formula; case; theory; volume [Å³/atom]; lab value
fluorite-type cobalt disilicide; under uniaxial strain of +3% in the [111] direction; PET-OMat-S (machine-learned potential); 13; unstrained CoSi2 (Fm-3m): volume = 12.87 Å³/atom (diffraction)